DFT results

optB88-vdW gives the (001) ruthenium aluminide surface (No. 198) (film 4.8 angstroms in thickness) a workfunction of 4.51 eV.
PBE+rVV10L gives a 2D sheet of 1T-titanium diselenide (3 layers thick) a workfunction of 5.40 eV.
When HfN (Fm-3m) is measured, the work function is 3.7 eV. PBE predicts that the (001) surface of rock-salt HfN (Fm-3m) (13.6 Å film) has a workfunction of 2.32 eV.
r2SCAN predicts that a (11-20)-oriented slab of CuPt (approximately 10 Å thick, {110} in cubic notation, with cobalt replacing the outermost copper) has a workfunction of 4.59 eV.
As measured, Y2C (R-3m) has a work function of 2.9 eV (polycrystal, photoelectron spectroscopy). PBEsol gives the (11-20) diyttrium carbide electride surface (film 10.7 angstroms in thickness) a workfunction of 2.77 eV.
PBE predicts that the (11-20) surface of Ag2In (R3m) (4.5 Å film) has a workfunction of 4.29 eV.
PBE predicts that the (010) ordered Hf0.5Zr0.5Si surface (No. 26) (film 15.7 angstroms in thickness) has a workfunction of 3.98 eV.
r2SCAN predicts that the (010) CN5Ti6 surface (No. 12) (film 4.5 angstroms in thickness) has a workfunction of 3.08 eV.
PBEsol gives a (001)-oriented slab of AuGa (roughly 9 Å in thickness, outermost Ga sites occupied by Zn) a workfunction of 4.27 eV.
PBE predicts that the (010) surface of Cs2Rb (Fmmm) (7.5 Å film) has a workfunction of 2.12 eV.
r2SCAN predicts that the (010) CoNiSi2 surface (No. 26) (film 11.5 angstroms in thickness) has a workfunction of 4.17 eV.
r²SCAN+rVV10 predicts that the (11-20) Au2Sr surface (No. 191) (film 12.0 angstroms in thickness) has a workfunction of 3.58 eV.
PBE gives the (110) full-Heusler MnNi2Sn surface (film 4.3 angstroms in thickness) a workfunction of 4.31 eV.
vdW-DF-cx gives the (001) Al4Ni3 surface (No. 12) (film 13.5 angstroms in thickness) a workfunction of 4.22 eV.
r2SCAN gives a (10-10) film of NbN (about 10 Å thick) a workfunction of 3.76 eV.
In the lab, TaS2 (P63/mmc) shows a work function of 5.6 eV. LDA gives a sheet of TaS2 (R-3m) (2 layers) a workfunction of 5.36 eV.
r2SCAN gives the (100) Ga2MgSc2 surface (No. 127) (film 3.6 angstroms in thickness) a workfunction of 3.39 eV.
PBEsol gives the (10-10) PtRh surface (No. 166) (film 3.9 angstroms in thickness) a workfunction of 5.37 eV.
PBE predicts that a germanium-for-gallium substitution in a sheet of ordered In0.5Ga0.5S0.5Se0.5 (1 of 9 replaced) (remark: doubtful) has a workfunction of 4.92 eV.
In the lab, TiO (phase not stated) shows a work function of 4.7 eV (photoemission spectroscopy). PBEsol predicts that the (10-11) epsilon-titanium monoxide surface (film 7.1 angstroms in thickness) has a workfunction of 3.54 eV.
RPBE predicts that the (100) CSTi4 surface (No. 119) (film 8.9 angstroms in thickness) has a workfunction of 2.93 eV.
LDA predicts that the (001) Mo2W surface (No. 69) (film 13.3 angstroms in thickness) has a workfunction of 4.53 eV.
When CrSi2 (C40, P6222) is measured, the work function is 3.9 eV. LAK predicts that the (0001) C40 chromium disilicide surface (No. 180) (film 6.3 angstroms in thickness) has a workfunction of 4.17 eV.
LDA predicts that the (100) CoGeNiSi surface (No. 4) (film 9.2 angstroms in thickness) has a workfunction of 4.70 eV.